Benchmark for Sr3Si2As4 (C2/c)

Volume
- expt.: 26.78 Å³/atom (diffraction)
- calculated, HSE: 27.13 Å³/atom
- calculated, PET-OMat-S+D3(BJ) (machine-learned potential): 26.38 Å³/atom
- calculated, SevenNet-l3i5 (machine-learned potential): 27.59 Å³/atom
- calculated, GGA-PBEsol: 26.29 Å³/atom
- calculated, GGA-PBE: 27.5 Å³/atom
- calculated, r²SCAN: 27.12 Å³/atom
- calculated, LAK: 27.94 Å³/atom
- calculated, r2SCAN+rVV10: 26.73 Å³/atom